First-principles data

PET-OMat-S (machine-learned potential) run on Sc2O3 in R-3c, -1% [1-100] uniaxial strain finished: volume = 11.9 Å³/atom [expt.: unstrained Sc2O3 (Ia-3): volume 11.80 Å³/atom (diffraction)]
GGA-PBEsol run on TaMoN2 in P-6, +1% uniaxial strain along [11-20] finished: volume = 11.0 Å³/atom